Computed values

[r2SCAN] GdBrF2 [P21/m]: energy of formation = -3.63 eV per atom
[r2SCAN+rVV10] trigonal SnTi4Se8 [No. 164]: energy of formation = -1.17 eV per atom
[r2SCAN] tetragonal Sn3Be8PtSi4As16 [No. 82]: energy of formation = -0.22 eV per atom
[r2SCAN] tetragonal BeLiP [No. 129]: energy of formation = -0.67 eV per atom
[r2SCAN] trigonal BaGeTeO6 [No. 149]: energy of formation = -1.98 eV per atom
[r2SCAN] orthorhombic PtTm [No. 62]: energy of formation = -1.44 eV per atom [observed: formation enthalpy = -242 kJ/mol, or -1.254 eV/atom (powder, direct synthesis calorimetry)]
[r2SCAN+rVV10] TlScTiO4 [P4/nmm]: energy of formation = -2.92 eV per atom
[r2SCAN] tetragonal Al3Mn4V2 [No. 139]: energy of formation = -0.27 eV per atom
[r2SCAN] rhombohedral BiLiS2 [No. 166]: energy of formation = -0.85 eV per atom
[r2SCAN] monoclinic PdAg2F5 [No. 15]: energy of formation = -1.37 eV per atom
[r2SCAN+rVV10] C2SO4F4 [P21/c]: energy of formation = -1.44 eV per atom
[HSE06] rhombohedral perovskite GaLaO3: energy of formation = -2.79 eV per atom
[HSE06+D3] gamma-CuBr: energy of formation = -0.39 eV per atom [observed: formation enthalpy = -104.6 kJ/mol (298 K)]
[r2SCAN+rVV10] Bi2Se2S [Pnma]: energy of formation = -0.43 eV per atom
[r2SCAN] Rb3GeS3 [C2/m]: energy of formation = -1.21 eV per atom
[r2SCAN+U] monoclinic NiMgGe2O6 [No. 15]: energy of formation = -2.05 eV per atom
[r2SCAN] CsCl-type CoZr: energy of formation = -0.32 eV per atom [observed: formation enthalpy = -71.6 kJ/mol (298 K, direct synthesis calorimetry)]
[HSE06] B20 RuGe [P213]: energy of formation = -0.46 eV per atom
[r2SCAN+rVV10] Ca5Ge3 [I4/mcm]: energy of formation = -0.74 eV per atom
[r2SCAN] o-P2O5: energy of formation = -2.11 eV per atom [observed: formation enthalpy = -3096 kJ/mol for P4O10 (orthorhombic, 298 K)]
[revTPSS] Y4CoGa12 [Im-3m]: energy of formation = -0.65 eV per atom
[HSE06] rhombohedral TiMgBi2O6 [No. 146]: energy of formation = -2.08 eV per atom
[r2SCAN] tetragonal Ti3Si2 [No. 127]: energy of formation = -0.79 eV per atom
[r2SCAN] tetragonal InMoTi2 [No. 123]: energy of formation = -0.29 eV per atom